Formula; Symmetry; System; Functional; Remark; Result; expt.
GeSb2SeTe3; -; nanosheet; DFT (LDA); doubtful; E_vac − E_CBM 5.20 eV; -
ordered PbSe0.5Te0.5; #166; (11-20)-oriented surface, 8.8 Å thick layer; BLYP; -; theoretical band-gap energy 1.19 eV; bulk PbSe0.5Te0.5 (alloy, Fm-3m): band gap = 0.3 eV (300 K, optical gap)
tetragonal molybdenum dioxide; -; (001)-oriented surface, 7.9 Å thick layer; DFT-PBEsol; -; electron work function 4.05 eV; MoO2 (P21/c): work function = 5.9 eV (photoemission spectroscopy)
VAu4; #87; (110)-oriented surface, 13.6 Å thick layer; DFT-PBEsol; -; magnetic moment per atom 0.45 μB per atom; -
ordered Ga0.125Al0.875; #166; (11-20)-oriented surface, 4.1 Å thick layer; WC; -; electron work function 4.03 eV; -
GeSb2Se2Te2; #160; -; r2SCAN+rVV10; -; harmonic mean of the directional hole effective masses 0.378 m_e; -
ordered Sn0.2Ge0.4Si0.4; #8; -; MACE-MPA-0 (machine-learned potential); -; incompressibility 67 GPa; -
InGa5Te6; Cm; sheet, 1 layer; HSE06@PBE; -; theoretical minimum vertical band gap 2.035 eV; -
ordered W0.5Mo0.5Se2; #51; nanosheet, 2 monolayers; PBE+D3(BJ); -; E_vac − E_CBM 3.89 eV; -
ordered ZrNCl0.5Br0.5; -; substitutional Bi on the Zr site (site 1 of 2) in a sheet, 1-in-8 replacement; HSEsol; -; "theoretical largest E_g near the Fermi energy 2.159 eV; theoretical energy gap between occupied and unoccupied states 0.442 eV; largest local spin magnetic moment μ_spin 0.121 μ_B"; -
TiSiC2; #156; substitutional vanadium on the Si site (site 2 of 2), ε_biaxial = +2%, strain plane (0001) in the ordered-cell basis, V doping level 25%; DFT-HSE06; -; "theoretical largest E_g near the Fermi energy 0.539 eV; theoretical energy gap between occupied and unoccupied states 0.000 eV"; -
MoSeTe; #156; nanosheet, 2 monolayers; DFT (LDA); -; ionisation energy 4.41 eV; -
ordered Hg0.5Zn0.5Te; #160; (11-20)-oriented surface, 6.8 Å thick layer; revPBE; doubtful: it includes the strain energy of another functional's geometry; surface energy per unit area 0.09 J/m2; -
yavapaiite-type BaSnP2O8; -; substitutional Si on the P site, dopant: Si, 12.5%; DFT-PBE; -; "total magnetic moment per cell 0.997 μ_B; largest local spin magnetic moment μ_spin 0.300 μ_B"; -
HfZrCN; #156; substitutional Mo on the Hf site, 1-in-9 replacement; optB88-vdW; -; electronic DOS in a window of about ±0.4 eV centered on the Fermi energy 0.309 states/eV per atom; -
B4N3As; #156; substitutional C on the N site (site 2 of 3), dopant: C, 8.33%; DFT-r2SCAN; -; electronic DOS in a window of about ±0.4 eV centered on the Fermi energy 0.032 states/eV per atom; -